Crystal  Symmetry  System  Theory  Result  measured
yttrium niobate (YNbO4)  I-4m2  8 GPa  PBEsol  cell volume per atom 14 Å3/atom  YNbO4 (C2/c) at ambient pressure: volume 12.22 Å³/atom (diffraction)
MoRu  Pm-3m  -  PBE  calculated Eg 0.0 eV  Mo0.5Ru0.5 (alloy): band gap 0 eV (a metal, no gap)